Calculated properties

Formula & Space group & Method & Result & measured \\
\hline
Na5Mn3O8 & P1 & r2SCAN+U & mass density 4.08 g/cm^3; energy above the convex hull of competing phases 56 meV atom⁻¹ & - \\
BaCu$_{2}$P$_{4}$ & I4/mmm, #139 & DFT-r2SCAN & mean atomic volume 19 Å3/atom & - \\
TcCl4 & I4/mmm & r2SCAN+rVV10 & maximum local magnetic moment 2.01 μ_B; μ_0M_s 0.30 T; magnitude of the spin polarisation of the Fermi-level density of states 96 %; FM stabilisation energy against the most favourable competing order 12.9 meV per magnetic atom & - \\
PbCuTeO$_{4}$ & Cc, #9 & r2SCAN+rVV10 & net magnetic moment μ 0.0 μB/atom & - \\
Mo$_{13}$Fe$_{3}$Pt$_{16}$ & Cmmm, #65 & DFT-r2SCAN & mean atomic volume 15 Å3/atom & - \\
NaMgAs & R-3m & rev-vdW-DF2 & ΔH$_{f}$ -0.7 eV atom⁻¹ & - \\
RbMn3O6 & Cm & DFT-r2SCAN & net magnetic moment μ 0.0 μB/atom & - \\
Zr$_{2}$Ni$_{2}$Sn & P4/mbm, #127 & DFT-PBE & mean atomic volume 17 Å3/atom & volume 17.05 Å³/atom (diffraction) \\